First-principles data

AM05 gives tungstia (WO3) (Pm-3m, cubic) ((001) biaxial strain, ε = -1%) a volume of 13.6 Å³ per atom. When unstrained WO3 (P21/c) is measured, the volume is 13.22 Å³/atom (diffraction). r2SCAN meta-GGA gives TiSnSe4 (I-4m2, tetragonal) (remark: doubtful: it includes the strain energy of another functional's geometry) a formation energy of -0.62 eV per atom. SevenNet-0 (machine-learned potential) predicts that WMo3N4 (P-6m2) has an elastic constant C44 of 80.17 GPa, a Poisson's ratio (Hill average) of 0.366, a longitudinal speed of sound in a polycrystal of 6.877 km/s, a transverse speed of sound in a polycrystal of 3.159 km/s and an elastic Debye temperature of 487.9 K. HSE06@PBE predicts that ordered Ge0.5Si0.5O2 (C2, monoclinic) (in the unit cell of SnSiO4) has a computed smallest direct gap of 6.007 eV.